Simulation summary

HSE06 predicts that monoclinic SrMoO4 (P2_1/c) has an atomic volume of 15.8 Å³/atom. As measured, SrMoO4 (I41/a) has a volume of 14.59 Å³/atom (diffraction). PBEsol predicts that monoclinic La6CN2O3 (C2/m) has a formation energy from the elements of -1.99 eV/atom. HSE06 gives monoclinic Ga6NP2As3 (C2) a calculated largest energy gap near the Fermi level of 1.203 eV and a calculated energy separation between the highest filled and lowest empty states of 1.203 eV. HSE06 predicts that a (11-20)-oriented surface of trigonal IrAg2CuAl4 (P3m1) (8.4 Å thick) (remark: doubtful: it includes the strain energy of another functional's geometry) has a surface energy σ of 1.29 J/m2. PBEsol gives a (001) thin film of Mg4PdBi (slab thickness of about 10 Å, indexed in the ordered cell, Mg atoms nearest the surface replaced with In) a mean nearest-neighbor separation of 2.690 angstrom, a vertical distance between the top and bottom atoms of 8.990 angstrom and a dNN between a substituted site and the rest of the film of 2.663 angstrom. HSEsol predicts that the (100) surface of In3Se2 (Fdd2) (6.1 Å film) has a density of states within about 0.2 eV of the Fermi energy of 0.317 states/eV per atom. r2SCAN gives a neutral N interstitial in YPd9In2 (P4/mmm) (24-atom cell) a density of states within about 0.4 eV of the Fermi energy of 0.412 states/eV per atom. PBEsol+SOC predicts that a neutral Ni vacancy defect in monoclinic NiC2O4 (P2_1/c) (supercell of 28 atoms) (remark: not the ground state) has a net spin magnetization integrated over the cell of 3.999 μ_B, a highest spin moment of any atom of 1.208 μ_B and a maximum absolute local orbital moment of 0.118 μ_B. HSE12 gives a (100)-oriented surface of tetragonal CsNa2CuS2 (I4/mmm) (9.9 Å thick) a calculated band gap Eg of 2.83 eV. MACE-MPA-0 (machine-learned potential) predicts that Hf4NiGe (I422) has an atomic volume of 18.8 Å³/atom. HSE06 gives the (110) surface of Be2SeTe (I-42d) (7.6 Å film) a calculated band gap Eg of 2.93 eV. HSE06 predicts that the (110) surface of Cu2HfSe3 (C2/m) (11.2 Å film) has a calculated smallest valence-to-conduction band gap at the same k-point of 1.801 eV. HSE06 gives Sb substituting for Pb in Tl2Pb2Se3 (P-1) (1 in 8) (remark: doubtful: it includes the strain energy of another functional's geometry) a substitution energy of 1.43 eV. MS0 predicts that a substitutional Cl impurity at the Se site in tetragonal AgZn2GaSe4 (I-42m) (on 1 of 16 sublattice sites) (remark: doubtful: it includes the strain energy of another functional's geometry) has a substitution energy of 1.01 eV. r2SCAN predicts that AuAl (P-6m2) has a density of states within about 0.4 eV of the Fermi energy of 0.260 states/eV per atom. MACE-MPA-0 (machine-learned potential) predicts that a substitutional C impurity at the O site in cubic NaPt3O4 (Pm-3n) (on 1 of 16 sublattice sites) has a substitution energy of 2.27 eV. PBEsol gives monoclinic Mg2Nb2O7 (C2/m) a polycrystalline transverse sound velocity of 2.923 km s⁻¹ and a Debye temperature (elastic) of 411.7 K. PBEsol predicts that a neutral In vacancy (site 3 of 5) in Ca3MgIn12 (P4/mmm) (32-atom cell) has a density of states within about 0.4 eV of the Fermi energy of 0.484 states/eV per atom. PBEsol predicts that the (110) surface of RuIrO4 (I41md) (4.5 Å film) has a surface energy σ of 1.95 J/m2. HSE06 predicts that a (11-20)-oriented surface of rhombohedral ordered CdS0.5Te0.5 (R3m) (4.4 Å thick) has an IP of 6.22 eV. HSE06 predicts that neutral interstitial Rh in triclinic LaRhAl11 (P-1) (26-atom cell, chemical potentials of the pure elements) (remark: doubtful: it includes the strain energy of another functional's geometry) has a formation energy of -1.04 eV. PBEsol gives tetragonal Hf3Zn2In (P4/mmm) a bulk modulus K of 115 GPa. PBEsol predicts that a neutral Cd vacancy defect (next to 4 Te) in trigonal PbCd2STe2 (P3m1) (24-atom cell, chemical potentials of the pure elements) has a formation energy of 2.26 eV. SCAN0 predicts that a substitutional As impurity at the Se site (next to 3 Bi) in trigonal Ca2Bi2Se5 (P-3m1) (x_As = 5%) (remark: doubtful) has a calculated largest energy gap near the Fermi level of 0.991 eV, a net spin magnetization integrated over the cell of 0.500 μ_B and a highest spin moment of any atom of 0.118 μ_B.